Calculated properties

We ran PBEsol+D3 on Ag3Sb [P63/mmc] (remark: doubtful: it includes the strain energy of another functional's geometry) and found that its ΔE_f is 0.07 eV per atom. In the lab, Ag3Sb (Pmm2) shows a formation enthalpy of -0.5199 kJ/mol, or -0.001347 eV/atom (powder, EMF).